Calculated properties

According to DFT (PBE), AlRbO2 (I-42d, tetragonal) has a magnetic moment per atom of 0.00 μ_B/atom.
According to DFT (PBE), TlSbTe2 (R-3m, rhombohedral) has a mean atomic volume of 34.8 Å3/atom. When it is measured, the volume is 32.93 Å³/atom (diffraction).
According to r2SCAN meta-GGA, Ga3NiU (I4mm, tetragonal) has a magnetic moment per atom of 0.00 μ_B/atom.
At the r2SCAN meta-GGA level, Mn2O4H (Pmc2_1, orthorhombic) shows a mean atomic volume of 9.2 Å3/atom.